formula & space group & case & observed & functional & result \\
\hline
Mg$_{2}$Cu & P$\bar{3}$m1 & - & Mg2Cu (Fddd): volume = 18.22 Å³/atom (diffraction) & MS1 & cell volume per atom 18.5 Å3/atom \\
Hf$_{3}$TaP$_{4}$ & P3m1 & lattice fixed to that of Hf$_{3}$ZrP$_{4}$ & - & r2SCAN meta-GGA & DOS within ~0.2 eV of E$_{F}$ 0.334 states/eV per atom \\